First-principles data

rev-vdW-DF2 run on Pb3Sn3C4Ge2 in P3m1, trigonal finished: ΔH_f = 0.96 eV per atom
MACE-MPA-0+D3(BJ) (machine-learned potential) run on ZrHfO4 in I4_1/a, tetragonal finished: ΔH_f = -3.66 eV per atom
LDA run on Rb3ZnCl5 in I4/mcm (remark: doubtful: it includes the strain energy of another functional's geometry) finished: ΔH_f = -2.03 eV per atom
PBEsol run on Sn2GeSi3Sb8 in Pm finished: ΔH_f = 0.25 eV per atom
MACE-MPA-0 (machine-learned potential) run on GaIn2Sb3 in C222_1, orthorhombic finished: ΔH_f = -0.13 eV per atom
PET-OMat-S (machine-learned potential) run on B2 RhAl in Pm-3m finished: ΔH_f = -1.09 eV per atom [measured: formation enthalpy = -212.7 kJ/mol (powder, direct synthesis calorimetry)]
PBE run on Co2VSi6 in P-3m1, trigonal finished: ΔH_f = -0.33 eV per atom
PBE run on In3AlO6 in R3 finished: ΔH_f = -1.83 eV per atom
PW91 run on AlTa8TiC6 in P-6m2, hexagonal (remark: doubtful: it includes the strain energy of another functional's geometry) finished: ΔH_f = -0.62 eV per atom
SCAN run on TiZrPb2O6 in Pmm2, orthorhombic (remark: doubtful: it includes the strain energy of another functional's geometry) finished: ΔH_f = -2.69 eV per atom
PBE+D3(BJ) run on PbGeO3 in Cmcm finished: ΔH_f = -1.38 eV per atom
PW91 run on Mn2CaPAs in I4mm, tetragonal (remark: doubtful: it includes the strain energy of another functional's geometry) finished: ΔH_f = -0.65 eV per atom
PBE run on TaTiSiGe in Pmmm, orthorhombic finished: ΔH_f = -0.33 eV per atom
PBE run on SnTiPb2O6 in P4/mmm, tetragonal (remark: doubtful: it includes the strain energy of another functional's geometry) finished: ΔH_f = -1.77 eV per atom
r²SCAN run on Ag3Pd in Pnnm, orthorhombic (remark: doubtful: it includes the strain energy of another functional's geometry) finished: ΔH_f = -0.05 eV per atom
SevenNet-0 (machine-learned potential) run on MnPtCoNi5 in Pmmm finished: ΔH_f = -0.03 eV per atom